Simulation summary

Crystal; Space group; System; Functional; Result; experiment
C3S8; P-1; -; r²SCAN+D3(BJ); V/N 20.5 A^3/atom; volume 20.98 Å³/atom (diffraction)
ordered Sn0.5Ge0.5Se; C2/m; -1% uniaxial strain parallel to [0001]; r²SCAN; calculated E_gap 0.00 eV; -
MgCd4S3Te2; R3m; +3% uniaxial strain parallel to [0001]; HSE; "calculated minimum direct band gap 0.842 eV; strain energy Es 4.952 meV per atom; axial stress under uniaxial loading (tensile positive) 1.967 GPa"; -
Ba3Ta2O3S4; P6_3; -; HSE; E_f -2.29 eV atom⁻¹; -